compound	space group	case	experiment	functional	remark	result
NiCN2	Cmcm	O substituting for N, 1 in 16	-	vdW-DF-C09	doubtful	cell spin magnetic moment 0.009 μ_B; largest on-site spin moment 1.101 μ_B
Cs$_2$Li$_2$TiO$_4$	P$\bar{1}$	neutral vacancy on the Li sublattice (4-fold site), calculated in a cell of 36 atoms	-	HSE06	-	theoretical maximum gap around the Fermi energy 4.957 eV; theoretical occupied-unoccupied gap 0.345 eV; cell spin magnetic moment 1 μ_B; largest on-site spin moment 0.450 μ_B
MgNiP$_2$O$_7$	C2	-	-	GGA-PBEsol	doubtful: two programs disagree under PBEsol	theoretical occupied-unoccupied gap 1.346 eV
tetragonal YNbO4	I41/a	Te substituting for Nb, 25% Te	undoped YNbO4 (C2/c): band gap 4.1 eV (powder, absorption edge and luminescence excitation)	HSE06	doubtful: a reported test of magnetic order or of stability may not show what is said of it	theoretical maximum gap around the Fermi energy 2.256 eV; theoretical occupied-unoccupied gap 1.400 eV
Pb$_2$UCoO$_6$	Fm$\bar{3}$m	-	-	HSE06	-	net magnetization 0.30 Bohr magnetons per atom
Ta$_3$W$_5$	P4/mmm	(110) surface, thickness t = 4.5 Å	-	r²SCAN	-	work function 4.71 eV
CdZn$_2$S$_2$Se	R3m	(11$\bar{2}$0) surface, thickness t = 3.9 Å	-	LDA	-	electron affinity (EA) 3.84 eV
ordered BeSnP$_{1.5}$As$_{0.5}$	C2	Pb-for-Sn substitution, 1-in-12 replacement	-	r²SCAN	-	ΔE$_{sub}$ 0.75 eV
CsYHgSe3	Cmcm	(110) surface, 8.1 Å film	-	HSE06	-	VBM depth below vacuum 5.73 eV
ordered Hf$_{0.8}$Zr$_{0.2}$C	I4/mmm	-	-	GGA-PBEsol	without LO-TO splitting	highest-frequency Γ mode without LO–TO splitting 608 1/cm
HPbSeBr	C2/m	neutral vacancy on the Pb sublattice, 24-atom simulation cell, with respect to the elemental phases	-	PET-OMat-S (machine-learned potential)	doubtful: it includes the strain energy of another functional's geometry	defect formation enthalpy ΔH$_f$ 2.13 eV
W4Cr9	R-3m	-	-	HSEsol	-	average DOS within approximately ±0.4 eV of the Fermi level 0.683 states/eV per atom
rubidium copper trifluoride (RbCuF$_3$)	P4/mbm	-	-	BEEF-vdW	-	average DOS within approximately ±0.4 eV of the Fermi level 0.296 states/eV per atom
gadolinium sesquisulfide (Gd$_2$S$_3$)	Pnma	Se-for-S substitution (site 3 of 3), 1-in-24 replacement	-	PET-OMat-S+D3(BJ) (machine-learned potential)	-	ΔE$_{sub}$ 0.68 eV
ordered Al$_{1.5}$InGa$_{0.5}$NAs$_2$	Cm	-	-	r²SCAN	-	enthalpy of formation -0.28 eV atom⁻¹
Fe$_3$Pt$_2$Ni	P4/mmm	-	-	GGA-PBEsol	-	volume per atom 12.6 Å3/atom
RhSn4	C2/m	neutral Rh vacancy, 30-atom cell, Rh-rich	-	PET-OMat-S (machine-learned potential)	-	defect formation enthalpy ΔH$_f$ 1.64 eV
PdGeS$_2$Te	C2/m	-	-	DSH	-	theoretical band gap E$_g$ 1.82 eV
ZrTaSi	I4/mmm	-	-	GGA-PBEsol	-	stiffness matrix element C33 345.1 GPa; stiffness matrix element C44 86.52 GPa; polycrystalline Poisson's ratio ν (Hill average) 0.324
SrAuSi	P$\bar{6}$m2	Sn-for-Si substitution, 1-in-8 replacement	-	PBEsol+SOC	doubtful	ΔE$_{sub}$ 0.05 eV
Ta6Nb6Pd3Pt	R3	-	-	r²SCAN	-	volume per atom 17.3 Å3/atom
Ru2SiGe	P21	-	RuSi0.5Ge0.5 (alloy, P213): band gap 0.2 eV (electrical transport)	PBE0	-	theoretical band gap E$_g$ 1.27 eV
Ga$_2$AlN$_2$As	Pm	neutral As self-interstitial, calculated in a cell of 24 atoms	-	GGA-PBEsol	-	average DOS within approximately ±0.4 eV of the Fermi level 0.145 states/eV per atom
WHg$_2$TlF$_6$	Immm	-	-	r2SCAN+SOC	-	average DOS within approximately ±0.4 eV of the Fermi level 0.595 states/eV per atom